Calculated properties

r2SCAN meta-GGA run on ZrSnSe4, sheet, +0.5% uniaxial strain in its plane, at right angles to a shortest lattice vector finished: average DOS within approximately ±0.2 eV of the Fermi level = 0.160 states/eV per atom
GGA-PBEsol run on GaAlNAs [#160], biaxial ε∥ = -0.75%, (0001) plane finished: average DOS within approximately ±0.2 eV of the Fermi level = 0.147 states/eV per atom, strain energy = 1.130 meV atom⁻¹, direction-averaged in-plane stress σip (positive for tension) = -1.427 GPa
GGA-PBEsol run on B11 TiCu, [001] axis strained uniaxially by -1% finished: average DOS within approximately ±0.2 eV of the Fermi level = 0.610 states/eV per atom, mean Fermi speed = 3.630 10⁵ m/s
r2SCAN meta-GGA run on ordered Zr0.4Ti0.6N [#139], biaxial ε∥ = +1.5%, (001) plane finished: average DOS within approximately ±0.2 eV of the Fermi level = 0.424 states/eV per atom
revPBE run on L12 FePd3 finished: average DOS within approximately ±0.2 eV of the Fermi level = 0.791 states/eV per atom, mean Fermi speed = 3.157 10⁵ m/s, spin polarization P close to the Fermi level = -46.21 %, maximum atom-resolved spin moment = 3.399 Bohr magnetons; vs expt.: ordered moment = 2.7 μB (Cu3Au type, for Fe)
vdW-DF2 run on ZrMoS4 [#187], biaxial ε∥ = +3%, (0001) plane (remark: doubtful) finished: average DOS within approximately ±0.2 eV of the Fermi level = 0.164 states/eV per atom
GFN1-xTB (tight binding) run on Ge4SnC3 [#156] finished: average DOS within approximately ±0.2 eV of the Fermi level = 0.132 states/eV per atom
GGA-PBEsol run on BaCoHfO4 [#107] finished: average DOS within approximately ±0.2 eV of the Fermi level = 0.377 states/eV per atom, spin polarization P close to the Fermi level = -69.96 %, maximum atom-resolved spin moment = 1.260 Bohr magnetons
GGA-PBE run on Ru3PtNiSi5 [#99] finished: average DOS within approximately ±0.2 eV of the Fermi level = 0.253 states/eV per atom
revPBE run on HfSi2CGe2 [#156] finished: average DOS within approximately ±0.2 eV of the Fermi level = 0.121 states/eV per atom
SCC-DFTB (tight binding) run on fcc Ag, [110] axis strained uniaxially by +1.5% finished: average DOS within approximately ±0.2 eV of the Fermi level = 0.337 states/eV per atom, mean Fermi speed = 11.65 10⁵ m/s, strain energy = -1.076 meV atom⁻¹, σ (uniaxial, tension positive) = -0.135 GPa
optB88-vdW run on Hf2NbN3 [#164] finished: average DOS within approximately ±0.2 eV of the Fermi level = 0.338 states/eV per atom
rev-vdW-DF2 run on SnZrS2Te2, nanosheet finished: average DOS within approximately ±0.2 eV of the Fermi level = 0.288 states/eV per atom
GGA-PBE run on AuAg2Sn [Pmm2] finished: average DOS within approximately ±0.2 eV of the Fermi level = 0.287 states/eV per atom
GGA-PBEsol run on C15 YAl2 finished: average DOS within approximately ±0.2 eV of the Fermi level = 0.646 states/eV per atom
r2SCAN meta-GGA run on KZn2 [#227] (remark: doubtful) finished: average DOS within approximately ±0.2 eV of the Fermi level = 0.522 states/eV per atom
PBE+D3(BJ) run on NbWS4 [Cm], +2% biaxial strain in the (100) plane, other dimensions held finished: average DOS within approximately ±0.2 eV of the Fermi level = 0.431 states/eV per atom, strain energy = 11.11 meV atom⁻¹, direction-averaged in-plane stress σip (positive for tension) = 5.091 GPa
GGA-PBEsol run on PdNi2 [#71], biaxial ε∥ = -2%, (010) plane finished: average DOS within approximately ±0.2 eV of the Fermi level = 1.611 states/eV per atom, spin polarization P close to the Fermi level = -79.05 %, maximum atom-resolved spin moment = 0.703 Bohr magnetons, strain energy = 6.634 meV atom⁻¹, direction-averaged in-plane stress σip (positive for tension) = -4.760 GPa
GGA-PBE run on Co4N [Pm-3m] finished: average DOS within approximately ±0.2 eV of the Fermi level = 1.329 states/eV per atom, spin polarization P close to the Fermi level = -81.02 %, maximum atom-resolved spin moment = 1.946 Bohr magnetons; vs expt.: Co4N (Pm-3m): ordered moment = 1.75 μB (film, for Co, 17 K, polarised neutron reflectivity at 0.5 T)
LAK run on Bi2AuAlSe5 [#156], in the unit cell of Y2AuAlSe5 (remark: doubtful) finished: average DOS within approximately ±0.2 eV of the Fermi level = 0.080 states/eV per atom
GGA-PBE run on Ti2HfCN2 [Imm2], -0.5% uniaxial strain along [100] finished: average DOS within approximately ±0.2 eV of the Fermi level = 0.358 states/eV per atom
r2SCAN meta-GGA run on PtCo3Ge2Si2 [#6], +2% axial strain along [001] at fixed cross-section finished: average DOS within approximately ±0.2 eV of the Fermi level = 0.339 states/eV per atom, strain energy = 4.465 meV atom⁻¹, σ (uniaxial, tension positive) = 5.596 GPa
GGA-PBEsol run on ordered Sr0.5Ca0.5RuO3 [#121] finished: average DOS within approximately ±0.2 eV of the Fermi level = 0.584 states/eV per atom, spin polarization P close to the Fermi level = -25.69 %, maximum atom-resolved spin moment = 1.144 Bohr magnetons
AM05 run on Ru2IrNi [#25], [100] axis strained uniaxially by +1% finished: average DOS within approximately ±0.2 eV of the Fermi level = 1.178 states/eV per atom, mean Fermi speed = 3.113 10⁵ m/s
GGA-PBE run on fcc Al finished: average DOS within approximately ±0.2 eV of the Fermi level = 0.382 states/eV per atom, mean Fermi speed = 14.81 10⁵ m/s
r2SCAN meta-GGA run on D03 Fe3Ga finished: average DOS within approximately ±0.2 eV of the Fermi level = 0.921 states/eV per atom, mean Fermi speed = 3.006 10⁵ m/s, spin polarization P close to the Fermi level = -62.78 %, maximum atom-resolved spin moment = 2.515 Bohr magnetons; vs expt.: ordered moment = 1.7 μB (for Fe)
GGA-PBEsol run on PrN [#225], (001) plane strained biaxially by +1%, remaining dimensions unchanged finished: average DOS within approximately ±0.2 eV of the Fermi level = 3.468 states/eV per atom, mean Fermi speed = 0.590 10⁵ m/s, spin polarization P close to the Fermi level = 93.93 %, maximum atom-resolved spin moment = 1.703 Bohr magnetons, strain energy = 2.785 meV atom⁻¹, direction-averaged in-plane stress σip (positive for tension) = 3.280 GPa
LDA (VWN) run on MnPTe3, nanosheet finished: average DOS within approximately ±0.2 eV of the Fermi level = 0.876 states/eV per atom, spin polarization P close to the Fermi level = -52.96 %, maximum atom-resolved spin moment = 1.655 Bohr magnetons
GGA-PBE run on CsBi2 [#227] (remark: doubtful: the k-mesh, or the interpolation on it, may be too coarse) finished: average DOS within approximately ±0.2 eV of the Fermi level = 0.717 states/eV per atom
GGA-PBEsol run on L10 CoPt [#123] finished: average DOS within approximately ±0.2 eV of the Fermi level = 1.106 states/eV per atom, mean Fermi speed = 3.952 10⁵ m/s, spin polarization P close to the Fermi level = -61.50 %, maximum atom-resolved spin moment = 1.827 Bohr magnetons, energy relative to the CsCl-type phase = -192.4 meV atom⁻¹; vs expt.: ordered moment = 1.7 μB (for Co, on a powder)
GGA-PBEsol run on NiAl2 [P-3m1], +1.5% biaxial strain in the (0001) plane, other dimensions held finished: average DOS within approximately ±0.2 eV of the Fermi level = 0.433 states/eV per atom, strain energy = 4.982 meV atom⁻¹, direction-averaged in-plane stress σip (positive for tension) = 3.819 GPa
GGA-PBEsol run on TaNb2WRu2 [#99], (110) plane strained biaxially by +1.5%, remaining dimensions unchanged finished: average DOS within approximately ±0.2 eV of the Fermi level = 0.860 states/eV per atom, strain energy = 11.68 meV atom⁻¹, direction-averaged in-plane stress σip (positive for tension) = 8.061 GPa